## Ni$_{20}$Fe$_3$B$_6$ (Fm$\bar{3}$m)
DFT (r2SCAN) results
near-Fermi-level density of states (DOS, window half-width ≈ 0.4 eV): 0.685 states/eV per atom
spin polarisation near the Fermi level: -34.78 %
largest atomic spin magnetic moment: 3.439 μB

## Bi3Se4 (R-3m), I substituting for Se (6-fold site), 1 in 16
rMS-RPBEl results
remark: doubtful: it includes the strain energy of another functional's geometry
ΔE$_{sub}$: 1.17 eV

## scheelite-type ZnSrF$_4$, (001) surface plane, 5.8 Å film
DFT-PBEsol results
calculated lowest direct band-gap energy E$_{dir}$: 5.117 eV

## Sr5O4 (I4/m)
HISS+SOC results
calculated bandgap: 0.76 eV

## YScZn6 (P4/mmm), Ag substituting for Zn (next to 2 Sc, 2 Y and 10 Zn), 1 in 24
DFT (r2SCAN) results
near-Fermi-level density of states (DOS, window half-width ≈ 0.4 eV): 0.266 states/eV per atom

## Mg$_4$Sr (I4/m)
DFT-PBEsol results
atomic volume: 27.4 Å³ per atom
experiment: Mg4Sr (P63/mmc): volume = 30.15 Å³/atom (diffraction)

## ZnBa$_3$N$_2$O (P4/mmm), germanium replacing nitrogen (GeN), 1 in 8
DFT (r2SCAN) results
a-axis length: 4.146 Å
c: 9.457 Å
mean distance between the dopant and the closest atom: 2.204 Å
ΔV/V (per-atom volumes): 5.136 %

## KAuS2 (P4/mbm)
hybrid DFT (HSE06) results
calculated bandgap: 2.15 eV